Computed values

We ran PET-OMat-S (machine-learned potential) on Sc3TiGa2Co6 (space group Immm, no. 71) and found that its E_form is -0.41 eV atom⁻¹.
We ran DFT-PBEsol on RhAuCuZn (space group Pmmm, no. 47) and found that its density of electronic states g(E) within roughly 0.2 eV on either side of the Fermi level is 0.562 states/eV per atom, its mean carrier speed at the Fermi energy is 4.254 10⁵ m/s, its G_Hill is 56.44 GPa, its Hill Young's modulus EH is 153.6 GPa, its directionally averaged bare plasma frequency is 5.356 eV and its direction-averaged resistivity scaling figure of merit (ρ0λ) is 9.792 10⁻¹⁶ Ω m².
We ran PET-MAD-S 1.6 (machine-learned potential) on In2AlGaS4 (space group Cm, no. 8) and found that its S-wave velocity of the polycrystalline material is 2.268 km/s and its Debye temperature from elastic constants is 259.1 K.
When La2SnPbO2 (space group P4mm, no. 99) is calculated with DFT (r2SCAN), the ρ is 7.367 g cm⁻³, the average nearest-neighbor distance is 2.646 angstrom, the average bond length from Sn to its 4 closest atoms is 3.180 angstrom and the average bond length from Pb to its 4 closest atoms is 3.180 angstrom.
We ran DFT (r2SCAN) on Ta2NbWO6 (space group R3, no. 146) (remark: doubtful: the cell and its end members may not have kept one structure) and found that its formation energy referenced to the R3 phases of Nb3WO6 and Ta3WO6 is -6.533 meV/atom.
We ran DFT (r2SCAN) on SrZnPt2Sn (space group I-4m2, no. 119) and found that its ρ is 10.24 g cm⁻³, its average nearest-neighbor distance is 2.788 angstrom, its lattice parameter along the a axis is 4.334 angstrom, its unit-cell edge length c is 11.43 angstrom and its average of the 4 shortest interatomic distances from the Zn site is 2.650 angstrom.
When Cu2CdSnSSe3 (space group Cm, no. 8) (+2% uniaxial strain along [010]) is calculated with DFT (r2SCAN), the longest Cu–neighbour distance in the first coordination sphere is 2.467 angstrom and the average transverse strain is -0.652 %.
We ran DFT (LDA) on BeHgS2 (space group I-42d, no. 122) and found that its E_form is -0.72 eV atom⁻¹.
When CuAuAgIn (space group I-4m2, no. 119) is calculated with MACE-MPA-0 (machine-learned potential) (remark: without LO-TO splitting), the ω_max(Γ) is 143 cm⁻¹.
We ran DFT (r2SCAN) on Hg3Zn3S4Te2 (space group Cm) and found that its reciprocal of the direction-averaged inverse hole effective mass is 0.170 m₀ and its max. Γ phonon freq. (computed cell) is 300.2 cm⁻¹.
When CdHgZn2Se3Te (space group P1, no. 1) is calculated with hybrid DFT (HSE06), the average bond length from Hg to its 4 closest atoms is 2.715 angstrom.
We ran DFT-PBEsol on Mg2Zn5S5Te2 (space group R3m, no. 160) (remark: without LO-TO splitting) and found that its ω_max(Γ) is 388 cm⁻¹.
When PbSi2CGe2 (space group Cm, no. 8) is calculated with hybrid DFT (HSE06), the density of electronic states g(E) within roughly 0.4 eV on either side of the Fermi level is 0.036 states/eV per atom.
When VSeBr (space group P2_1/m, no. 11) is calculated with r²SCAN+D3(BJ), the atomic volume is 23.0 Å³ per atom.
We ran DFT-PBEsol on MgCdHg2Se4 (space group I-42m, no. 121) (+1.6% uniaxial strain along [100]) and found that its wavenumber of the lowest-lying optical phonon at the Brillouin zone centre (negative if imaginary) is 23.43 cm⁻¹.
We ran DFT-PBEsol on LuAs2P (space group Pm, no. 6) and found that its density of electronic states g(E) within roughly 0.2 eV on either side of the Fermi level is 0.145 states/eV per atom and its mean carrier speed at the Fermi energy is 3.956 10⁵ m/s.
We ran LAK on IrAg2Co3 (space group P2/m, no. 10) (remark: doubtful: it includes the strain energy of another functional's geometry) and found that its E_form is 0.32 eV atom⁻¹.
When YScAlN3 (space group C2/m, no. 12) is calculated with optB88-vdW, the calculated band gap Eg is 0.45 eV.
We ran DFT (r2SCAN) on Mg6Hf2ZrIn3 (space group C2/m, no. 12) (at 2 GPa) and found that its longest Hf–neighbour distance in the first coordination sphere is 3.098 angstrom and its volume change is -2.600 %.
We ran MACE-MPA-0 (machine-learned potential) on KCa2InBr6 (space group R3, no. 146) (remark: without LO-TO splitting) and found that its ω_max(Γ) is 177 cm⁻¹.
When Ba4Ga3Si5 (space group P3m1, no. 156) is calculated with PET-OMat-S (machine-learned potential), the S-wave velocity of the polycrystalline material is 2.708 km/s and the Debye temperature from elastic constants is 297.6 K.
When Cu2HgSnSe2Te2 (space group Fmm2, no. 42) is calculated with PET-OMat-S (machine-learned potential), the Debye temperature from elastic constants is 187.8 K.
When Sc6Al2CO (space group Fm-3m, no. 225) is calculated with hybrid DFT (HSE06), the calculated band gap Eg is 0.00 eV.
We ran DFT (r2SCAN) on Hf3NbPd8 (space group C2/m, no. 12) (on the lattice of NbV3Pd8) and found that its density of electronic states g(E) within roughly 0.4 eV on either side of the Fermi level is 0.515 states/eV per atom.
We ran SevenNet-0 (machine-learned potential) on CaSiSeO6 (space group P312, no. 149) and found that its K0 is 123 GPa.
We ran BEEF-vdW on Cu2SnSeTe2 (space group Cmc2_1, no. 36) (on the lattice of Cu2GeSeTe2) and found that its density of electronic states g(E) within roughly 0.4 eV on either side of the Fermi level is 0.242 states/eV per atom.
When Mo4Pt3Rh (space group Cmm2) is calculated with DFT-PBEsol, the atomic volume is 14.7 Å³ per atom.
We ran WC on PdCoO2 delafossite and found that its calculated band gap Eg is 0.00 eV. Experiment gives it a band gap of 0 eV (a metal, no gap).
We ran DFT (r2SCAN) on ZrZnIn2 (space group P4/mmm) (at 1.5 GPa) and found that its lattice parameter along the a axis is 4.297 angstrom, its unit-cell edge length c is 4.265 angstrom, its ρ is 8.142 g cm⁻³, its average nearest-neighbor distance is 3.027 angstrom and its average of the 12 shortest interatomic distances from the In site is 3.031 angstrom.
We ran DFT (r2SCAN) on Na2In2SiGe3O12 (space group P1, no. 1) and found that its ρ is 4.801 g cm⁻³, its average nearest-neighbor distance is 1.810 angstrom, its lattice parameter along the a axis is 5.547 angstrom, its unit-cell parameter b is 6.814 angstrom, its unit-cell edge length c is 6.877 angstrom and its average of the 8 shortest interatomic distances from the Na site is 2.583 angstrom.
When SiGeO4 (space group Cc, no. 9) is calculated with r²SCAN+D3(BJ), the calculated minimum direct band gap is 5.415 eV.
When CaSnSe2 (space group R-3m, no. 166) is calculated with DFT-PBEsol, the K0 is 53 GPa.